Simulation summary

| compound | space group | measured | method | result |
|---|---|---|---|---|
| hydrogen trititanate | C2/m | Ti3O5(OH)2 (layered trititanate, C2/m): band gap = 3.65 eV (nanostructure, UV-vis diffuse reflectance) | HSE | computed minimum direct band gap 4.97 eV |
| GdCOB | Cm | a = 8.105, b = 16.032, c = 3.56 Å (295 K, powder XRD, on the paper's own axes) | r2SCAN+D3 | cell parameter a 8.051 angstrom; b 15.937 angstrom; cell length c 3.538 angstrom; unit cell parameter beta 101.27 deg |